First-principles data

Q: What does PBEsol give for TiCu2Ga (space group Fm-3m) (on the lattice of TiCu2Al)?
A: The intrinsic resistivity at 300 K is 19.9 micro-ohm cm.

Task: estimate the PBEsol result for CsTaTeO₆ (space group P312, No. 149).
Answer: Debye temperature derived from elastic moduli 251.8 K

Task: estimate the N12 result for AlB2-type VB₂ (space group P6/mmm, No. 191) (+3% uniaxial strain along [0001]).
Answer: lowest zone-center optical phonon frequency (negative if imaginary) 480.2 1/cm

Q: What does MACE-MPA-0 (machine-learned potential) give for the chromium boride CrB₄ (space group Immm, No. 71)?
A: The lowest zone-center optical phonon frequency (negative if imaginary) is 368.9 1/cm.

Q: What does DSH give for the rubidium indium sulfide RbInS₂ (space group I4̄m2, No. 119) (on the lattice of KInS2)?
A: The calculated bandgap energy is 3.63 eV.

Q: What does SCAN give for MgCuGa intermetallic (space group I4mm, No. 107) (remark: doubtful: it includes the strain energy of another functional's geometry)?
A: The E_form is -0.14 eV/atom.

Q: What does RPA@r²SCAN give for AlB2-type YB₂ (space group P6/mmm, No. 191)?
A: The E_form is -0.65 eV/atom.

When InGaZnO4 (R-3m) is measured, the band gap is 3.27 eV (powder, optical gap).
Q: What does LMBJ give for the indium gallium zinc oxide InGaZnO₄ (space group R3m, No. 160)?
A: The calculated lowest direct bandgap is 3.039 eV.

Task: estimate the vdW-DF3-opt2 result for Cd₂AsI (space group I4̄2d, No. 122).
Answer: average volume per atom 34.1 A^3/atom

Task: estimate the r2SCAN result for GeSi₆C (space group R3m, No. 160) (+0.8% uniaxial strain along [1-100]).
Answer: lowest zone-center optical phonon frequency (negative if imaginary) 91.16 1/cm

Q: What does GFN1-xTB (tight binding) give for InGa₃P₃As (space group Amm2, No. 38) (+1% uniaxial strain along [001])?
A: The strain energy is 0.451 meV atom⁻¹ and the uniaxial stress (+ tensile, − compressive) is 0.632 GPa.

Q: What does PBEsol give for Ca₄TaSbN₆ (space group C2, No. 5)?
A: The directional harmonic mean hole mass ⟨1/m_h*⟩⁻¹ is 0.483 m_e, the Voigt–Reuss–Hill shear modulus is 45.71 GPa, the Hill-averaged Young's modulus is 121.0 GPa, the maximum zone-centre phonon frequency ω_max of the modelled cell is 755.0 1/cm, the enthalpy of mixing ΔH_mix from the C2/c end members Ca₂TaN₃ and Ca₂SbN₃ is 34.29 meV atom⁻¹ and the polycrystalline Poisson's ratio ν (Hill average) is 0.324.